crystal  space group  system  theory  remark  result  measured
monoclinic Hf3CuGa3  C2/m  Ta_Hf center (9-fold site), 1 out of 18  r2SCAN meta-GGA  -  electronic density of states near the Fermi level (within about 0.4 eV) 0.518 states/eV per atom  -
Hf2Co3Ge  P63/mmc  -  HSE06 hybrid DFT  -  electronic density of states near the Fermi level (within about 0.4 eV) 0.496 states/eV per atom  -
tetragonal CrCo4Ga3  P4/mmm  -  optB88-vdW  -  electronic density of states near the Fermi level (within about 0.4 eV) 0.721 states/eV per atom; highest spin moment of any atom 1.555 μB  -
FeNi3S4  P-43m  neutral Fe vacancy, 32-atom cell  MGGAC  doubtful  electronic density of states near the Fermi level (within about 0.4 eV) 0.538 states/eV per atom; spin polarization ratio near the Fermi energy 62.72 %; total magnetic moment per cell 4.018 μB; highest spin moment of any atom 2.672 μB  -
trigonal Mg3Y3PdCuGa  P3  N_i⁰ center, 27-atom simulation cell  r²SCAN+D3(BJ)-ATM+SOC  -  electronic density of states near the Fermi level (within about 0.4 eV) 0.630 states/eV per atom  -
monoclinic VW3Cr2B4  C2  Vac_W⁰ center (site 1 of 2), 30-atom simulation cell  rev-vdW-DF2  -  electronic density of states near the Fermi level (within about 0.4 eV) 0.471 states/eV per atom  -
monoclinic Sc2Pd5Au5  C2/m  -  r²SCAN+SOC  -  electronic density of states near the Fermi level (within about 0.4 eV) 0.307 states/eV per atom  -
AlB2-type MnB2  -  -  GGA-PBEsol  not the ground state  electronic density of states near the Fermi level (within about 0.4 eV) 0.362 states/eV per atom; spin polarization ratio near the Fermi energy -2.97 %; highest spin moment of any atom 1.707 μB  ordered moment = 2.6 μB (for Mn, by neutron diffraction)
monoclinic Ti2Mo3Si4  P2_1/c  In_Si center (next to 4 Mo, 1 Si and 4 Ti), 1 out of 16  r²SCAN+SOC  -  electronic density of states near the Fermi level (within about 0.4 eV) 0.654 states/eV per atom  -
Ba5Bi3  P63/mcm  Cs substituting for Ba (14-fold site), 1 in 20  HSE06 hybrid DFT  -  electronic density of states near the Fermi level (within about 0.4 eV) 0.303 states/eV per atom  -
Pd9CuSn2  P4/mmm  In substituting for Pd (site 1 of 4), 1 in 18  HISS  -  electronic density of states near the Fermi level (within about 0.4 eV) 0.287 states/eV per atom  -
Ta3Nb2VN3  Cm  -  rev-vdW-DF2  -  electronic density of states near the Fermi level (within about 0.4 eV) 0.465 states/eV per atom; energy relative to the composition-weighted average of TaNbN and TaVN in their Cm forms 8.054 meV per atom  -
cubic Pd2AgZn  Fm-3m  Fe_Pd center, 1 out of 16  r2SCAN meta-GGA  -  electronic density of states near the Fermi level (within about 0.4 eV) 0.270 states/eV per atom; spin polarization ratio near the Fermi energy -9.12 %; total magnetic moment per cell 2.853 μB; highest spin moment of any atom 3.172 μB  -
orthorhombic Ta5AlSi2  Fmmm  Pb_Al center, 1 out of 4  r2SCAN meta-GGA  -  electronic density of states near the Fermi level (within about 0.4 eV) 0.278 states/eV per atom  -
cubic MgCo  Fd-3m  V_Co⁰ center (site 2 of 2), 24-atom simulation cell  GGA-PBEsol  -  electronic density of states near the Fermi level (within about 0.4 eV) 0.956 states/eV per atom; spin polarization ratio near the Fermi energy -38.55 %; total magnetic moment per cell 11.71 μB; highest spin moment of any atom 1.432 μB  -
tetragonal UNi2P2  I4/mmm  -  TM  -  electronic density of states near the Fermi level (within about 0.4 eV) 1.079 states/eV per atom; spin polarization ratio near the Fermi energy 37.26 %; highest spin moment of any atom 1.770 μB  -
tetragonal CuO  P4_2/mmc  Te_Cu center, 1 out of 16  SG4  -  electronic density of states near the Fermi level (within about 0.4 eV) 0.600 states/eV per atom  -
hexagonal LaRh2Zn3  P6/mmm  La_Rh⁰ center, 36-atom simulation cell  HSE06 hybrid DFT  -  electronic density of states near the Fermi level (within about 0.4 eV) 0.419 states/eV per atom  -
hexagonal Ti4SiC2Sb  P-6m2  -  r2SCAN meta-GGA  -  electronic density of states near the Fermi level (within about 0.4 eV) 0.501 states/eV per atom  -
rhombohedral Ag2Cu3Al2  R3m  V_Al⁰ center (next to 6 Al and 6 Cu), 28-atom simulation cell  r²SCAN+D3(BJ)  -  electronic density of states near the Fermi level (within about 0.4 eV) 0.291 states/eV per atom  -
cubic YB6  Pm-3m  F_B center, 1 out of 24  SG4  -  electronic density of states near the Fermi level (within about 0.4 eV) 0.135 states/eV per atom  -
MgNi4Ga3  R-3m  Si substituting for Ga (8-fold site), 1 in 12  r2SCAN meta-GGA  -  electronic density of states near the Fermi level (within about 0.4 eV) 0.441 states/eV per atom  -
cubic Mg3Y  Pm-3m  -  vdW-DF3-opt2  doubtful  electronic density of states near the Fermi level (within about 0.4 eV) 0.816 states/eV per atom  -
trigonal Mg3Y3Ir2Zn  P31m  Zn_i⁰ center, 27-atom simulation cell  GGA-PBEsol  -  electronic density of states near the Fermi level (within about 0.4 eV) 0.631 states/eV per atom  -
monoclinic CuBSe2  C2/m  -  LAK  -  electronic density of states near the Fermi level (within about 0.4 eV) 0.191 states/eV per atom  -
Y3PtAuAgIn3  P3  neutral Pt interstitial, 27-atom cell  r2SCAN meta-GGA  -  electronic density of states near the Fermi level (within about 0.4 eV) 0.390 states/eV per atom  -
SrCaCoMoO6  I-4  -  MS-PBEl  -  electronic density of states near the Fermi level (within about 0.4 eV) 0.122 states/eV per atom; spin polarization ratio near the Fermi energy 82.49 %; highest spin moment of any atom 0.942 μB  -
Y5PtSe4  Fmmm  S substituting for Se (site 1 of 2), 1 in 12  BEEF-vdW  -  electronic density of states near the Fermi level (within about 0.4 eV) 0.564 states/eV per atom  -
tetragonal Ca2InBi5  I4/mmm  -  TM  -  electronic density of states near the Fermi level (within about 0.4 eV) 0.500 states/eV per atom  -
tetragonal Zr4TiN5  I4/m  N_i⁰ center, 30-atom simulation cell  GGA-PBEsol  -  electronic density of states near the Fermi level (within about 0.4 eV) 0.338 states/eV per atom  -
trigonal Sr3Pd6Bi2Sb  P-3m1  V_Pd⁰ center, 36-atom simulation cell  r²SCAN+D3(BJ)  -  electronic density of states near the Fermi level (within about 0.4 eV) 0.328 states/eV per atom  -
monoclinic Ta2Nb4As3P3  Cm  W_Nb center (site 1 of 4), 1 out of 12  rev-vdW-DF2  -  electronic density of states near the Fermi level (within about 0.4 eV) 0.271 states/eV per atom  -